Calculated properties

r²SCAN+D4 predicts that MoS2 (P-6m2, No. 187) has a volume of 19.8 Å³ per atom. When MoS2 (R3m) is measured, the volume is 17.73 Å³/atom (diffraction). r²SCAN+rVV10 gives Hg2Te (R3m, No. 160) a volume of 32.0 Å³ per atom. r²SCAN+U predicts that Ba8Mn3Os4WO24 (R-3m, No. 166) has a volume of 13.9 Å³ per atom. r²SCAN+rVV10 predicts that GaGeCO6 (P-1, No. 2) has a volume of 11.6 Å³ per atom. r²SCAN+U gives Mn3VO4 (Cmmm, No. 65) a volume of 10.7 Å³ per atom. r²SCAN+rVV10 predicts that Mg4Si2O7(OH)2·H2O (Cm, No. 8) has a volume of 11.4 Å³ per atom. DFT-r2SCAN predicts that LaW2N3 (P2/m, No. 10) has a volume of 13.9 Å³ per atom. DFT-r2SCAN gives Mn3B (I-4, No. 82) a volume of 10.2 Å³ per atom.